Computed values

r²SCAN run on rhombohedral Ga₆InP₇ (R3m) finished: formation energy per atom = -0.5 eV per atom
r²SCAN run on trigonal SnInCuMg (P3m1) finished: formation energy per atom = -0.1 eV per atom
r2SCAN+rVV10 run on monoclinic Ni₈PtPdCo₂ (C2/m) finished: formation energy per atom = 0.0 eV per atom
SOGGA run on tetragonal CuAu₅ (P4/mmm) finished: formation energy per atom = 0.0 eV per atom
OFR2 run on hexagonal Ga₂PtCuTi₂ (P6̄m2) (remark: doubtful: it includes the strain energy of another functional's geometry) finished: formation energy per atom = -0.6 eV per atom
PBEsol+D3(BJ) run on rhombohedral MgBr₂ (R3̄m) finished: formation energy per atom = -1.8 eV per atom [expt.: MgBr2 (hexagonal, P-3m1): formation enthalpy -524.26 kJ/mol (298.15 K)]
r²SCAN run on rhombohedral ZnNa₄As₂ (R3̄m) finished: formation energy per atom = -0.6 eV per atom
mBEEF run on tetragonal PdRuP (P4/nmm) (remark: doubtful: it includes the strain energy of another functional's geometry) finished: formation energy per atom = -0.5 eV per atom
r²SCAN run on triclinic LiNa₂H₃I₂ClBr₃ (P1) finished: formation energy per atom = -1.0 eV per atom
mBEEF run on orthorhombic NiCr₂ (Fmmm) finished: formation energy per atom = 0.2 eV per atom
PBEsol run on tetragonal Y₂O₂ClI (P4mm) finished: formation energy per atom = -3.0 eV per atom
PBEsol run on rhombohedral Al₆GaP₇ (R3m) finished: formation energy per atom = -0.6 eV per atom
mBEEF run on In2Al2PSbAs2 (Pm) finished: formation energy per atom = -0.4 eV per atom
MACE-MPA-0 (machine-learned potential) run on Ga2SeTe2 (Imm2) finished: formation energy per atom = -0.4 eV per atom
PBEsol run on orthorhombic BaO₃ (Aea2) finished: formation energy per atom = -1.4 eV per atom
r2SCAN+rVV10 run on rhombohedral MnCaF₆ (R3̄m) finished: formation energy per atom = -3.3 eV per atom
LDA run on cubic Cu₃AsSe₄ (P4̄3m) finished: formation energy per atom = -0.1 eV per atom [expt.: Cu3AsSe4 (I-42m): formation enthalpy -0.1895 eV/atom (powder, 298 K, EMF)]
HSE06+D3(BJ) run on monoclinic C₂Br₄S₂ (P2₁/c) finished: formation energy per atom = 0.1 eV per atom
PET-OMAD-S (machine-learned potential) run on rhombohedral NbCu₃SeTe₃ (R3m) finished: formation energy per atom = -0.3 eV per atom
r²SCAN run on CsRbWF6 (P3m1) finished: formation energy per atom = -2.8 eV per atom
optB88-vdW run on tetragonal Ag₂CdZr (I4̄m2) (remark: doubtful: it includes the strain energy of another functional's geometry) finished: formation energy per atom = 0.0 eV per atom
GAM run on tetragonal Sr₂Ba₂P₂O (I4/mmm) finished: formation energy per atom = -1.1 eV per atom
MS2 run on cubic AlIrBe₄ (F4̄3m) (remark: doubtful: it includes the strain energy of another functional's geometry) finished: formation energy per atom = -0.6 eV per atom
MACE-MPA-0 (machine-learned potential) run on hexagonal LiCsSe (P6̄m2) finished: formation energy per atom = -1.1 eV per atom
HSE06 run on Nb2GaC (R3m) (remark: doubtful: it includes the strain energy of another functional's geometry) finished: formation energy per atom = -0.7 eV per atom
HSE06 run on monoclinic Au₂AgTeSe₃Br (Cm) (remark: doubtful: it relaxed to a cell whose proportions differ from the given one's by over 8%) finished: formation energy per atom = -0.1 eV per atom
r²SCAN run on monoclinic Ga₂AlCu₆Mg₃ (C2/m) finished: formation energy per atom = -0.1 eV per atom
r²SCAN run on Al6SbAs5 (Cm) finished: formation energy per atom = -0.3 eV per atom
PET-OMAD-S (machine-learned potential) run on hexagonal GaAuZr (P6̄m2) finished: formation energy per atom = -0.7 eV per atom
PET-MAD-S 1.6 (machine-learned potential) run on tetragonal Cd₄Sr (I4/mmm) (remark: doubtful: it relaxed to a cell whose proportions differ from the given one's by over 8%) finished: formation energy per atom = -0.3 eV per atom
r²SCAN run on trigonal SnHf₂SSe₅ (P3m1) (remark: doubtful: it includes the strain energy of another functional's geometry) finished: formation energy per atom = -1.2 eV per atom
r²SCAN run on tetragonal Pd₂CuMg (P4/mmm) finished: formation energy per atom = -0.5 eV per atom